Computed values

Q: What does r2SCAN+rVV10 give for Mo2SiTeSe5 in P2?
A: The V/N is 27.0 A^3/atom.

Q: What does r2SCAN+U give for orthorhombic Ni₂(SeO₃)Cl₂ in Pnma?
A: The V/N is 15.0 A^3/atom.

Task: estimate the r2SCAN+U result for triclinic silver copper oxide Ag₃CuO₆ in P1.
Answer: V/N 11.9 A^3/atom

Task: estimate the r2SCAN result for orthorhombic Na₅C₈S₂ in Amm2 (NSP calculation).
Answer: V/N 15.9 A^3/atom

Q: What does r2SCAN+rVV10 give for KBeAlAsP in Imm2?
A: The V/N is 20.7 A^3/atom.

Q: What does r2SCAN+rVV10 give for LaYIn2Bi4 in Pm?
A: The V/N is 30.1 A^3/atom.

Q: What does r2SCAN+U give for orthorhombic sodium cobalt rhodium oxide NaCoRh₂O₅ in Cmcm?
A: The V/N is 10.6 A^3/atom.

Q: What does r2SCAN give for ScHfN2 in I41/amd?
A: The V/N is 11.4 A^3/atom.

Q: What does r2SCAN give for monoclinic BaW₆Br₃Cl₁₁ in P2₁?
A: The V/N is 31.1 A^3/atom.

Task: estimate the r2SCAN+rVV10 result for cubic potassium actinium sulfide KAcS₂ in Fd-3m.
Answer: V/N 30.5 A^3/atom

Q: What does r2SCAN give for cubic trisodium phosphate in P-43n?
A: The V/N is 12.8 A^3/atom.

Q: What does r2SCAN+rVV10 give for cubic scandium iridium boride ScIr₃B in Pm-3m?
A: The V/N is 13.8 A^3/atom.
Experimentally, it has a volume of 12.79 Å³/atom (diffraction).

Q: What does r2SCAN give for HgGa2O4 in Fd-3m?
A: The V/N is 11.7 A^3/atom.

Task: estimate the r2SCAN result for triclinic metaboric acid in P1.
Answer: V/N 7.0 A^3/atom
Measurements on HBO2 (P21/c) find a volume of 8.88 Å³/atom (diffraction).

Task: estimate the PBEsol result for hexagonal potassium calcium nitride KCa₃N₁₂ in P6/mmm.
Answer: V/N 13.1 A^3/atom

Task: estimate the PBEsol result for orthorhombic Ti₂MoGeC in Cmcm.
Answer: V/N 13.3 A^3/atom

Task: estimate the r2SCAN result for hexagonal intermetallic Mg₃HfNi₈Ga₄ in P-6m2.
Answer: V/N 13.9 A^3/atom

Q: What does r2SCAN give for hexagonal zirconium niobium selenide ZrNbSe₂ in P-6m2?
A: The V/N is 18.9 A^3/atom.

Task: estimate the r2SCAN result for Pt2Si in Fm-3m.
Answer: V/N 15.4 A^3/atom
Experimentally, Pt2Si (I4/mmm) has a volume of 15.49 Å³/atom (diffraction).

Q: What does r2SCAN give for rhombohedral Ag₆Zn₃Si₅Te₁₂ in R3?
A: The V/N is 28.9 A^3/atom.

Q: What does r2SCAN give for rhombohedral yttrium ruthenium oxide Y₃RuO₆ in R-3?
A: The V/N is 13.0 A^3/atom.

Q: What does r2SCAN give for rhombohedral hafnium lead carbide in R-3m?
A: The V/N is 18.1 A^3/atom.

Task: estimate the r2SCAN+rVV10 result for tetragonal lithium beryllium phosphide LiBeP in P4/nmm.
Answer: V/N 12.9 A^3/atom
Experiment gives it a volume of 13.15 Å³/atom (diffraction).

Task: estimate the r2SCAN+rVV10 result for orthorhombic tantalum tungsten antimonide Ta₃W₂Sb in Pmm2.
Answer: V/N 17.4 A^3/atom